Computed values

We ran r²SCAN+rVV10 on the (1 0 0) SnS2 surface in Pnma and found that its γ_surf is 0.35 J/m².
When VCoAs in F-43m is calculated with r²SCAN, the bulk modulus B_0 is 160 GPa.
We ran r²SCAN on CoRhGa2 in P4/mmm and found that its shear modulus G is 90 GPa and its Young modulus is 234 GPa.
When the (111) surface of CoGa3 in P42/mnm (no spin) is calculated with r²SCAN+rVV10, the workfunction is 4.35 eV.
When KIn3Cr2VCl12 in P1 is calculated with r²SCAN, the theoretical E_g is 0.39 eV.
We ran r²SCAN on ordered Ge0.125Si0.875C in R3m and found that its theoretical smallest valence-to-conduction band separation at the same k-point is 3.06 eV.
We ran r²SCAN on Ti4NbOs in C2/m and found that its theoretical E_g is 0.00 eV.
When the (0 1 -1) Nb2Se9 surface in P-1 is calculated with r²SCAN+rVV10, the E_vac − E_VBM is 5.04 eV.
When Au2Mo4S9 in P2_1 is calculated with HSE06+D3, the theoretical E_g is 1.04 eV.
When Mg5Bi2Te2 in P4_2/nmc is calculated with r²SCAN+rVV10, the ρ is 4.58 g cm⁻³, the decomposition energy ΔE_d (compound minus competing phases) is 24 meV atom⁻¹ and the energy of cohesion is 2.74 eV/atom.
When Li5Ag5Sc6In4O20 in C2/m is calculated with r²SCAN, the mean atomic volume is 12.3 Å³/atom.
We ran r²SCAN on Ca3Sc4O9 in R3 and found that its formation energy from the elements is -3.57 eV/atom.
When Y3Ga3Ir2O12 in Ia-3d is calculated with r²SCAN, the bulk modulus B_0 is 181 GPa.
When Mn2InN in P6_3/mmc is calculated with r²SCAN, the shear modulus G is 46 GPa and the Young modulus is 118 GPa.
When Gd3Co (Pnma) is measured, the volume is 26.57 Å³/atom (diffraction). When Gd3Co in Pnma is calculated with r²SCAN, the mean atomic volume is 26.7 Å³/atom.
We ran r²SCAN on the (2 1 0) ordered Cd0.25Zn0.75O surface in Pmn2_1 and found that its γ_surf is 1.02 J/m².
When BaY2SnOS in P4/nmm is calculated with r²SCAN+rVV10, the formation energy from the elements is -2.23 eV/atom.
When KSrMg2Sn2 in P4/nmm is calculated with r²SCAN+rVV10, the mean atomic volume is 31.2 Å³/atom.
We ran r²SCAN+rVV10 on CaAc2ZrTe6 in P2_1/c and found that its shear modulus G is 20 GPa and its Young modulus is 53 GPa.
When the (1 0 1) Na2Ni3Ge5 surface in Ibam (spin polarisation off) is calculated with r²SCAN+rVV10, the workfunction is 3.96 eV.
When NbSe2Br2 in C2/m is calculated with r²SCAN+D4, the bulk modulus B_0 is 24 GPa.
We ran r²SCAN on the (11-20) surface of LiNiSn in P63/mmc (remark: on (11−20), next to Li and Ni) and found that its adsorption energy ΔE_ads of H2 dissociated into neighboring fragments, calculated with r2SCAN is -0.27 eV.
We ran r²SCAN on Ni4Mn4Ti7TaO24 in R3 (remark: the magnetic order is undecided) and found that its magnetic moment per atom is 0.07 μB/atom.
When Zr2Cu2Zn15 in R-3m is calculated with r²SCAN, the shear modulus G is 67 GPa and the Young modulus is 168 GPa.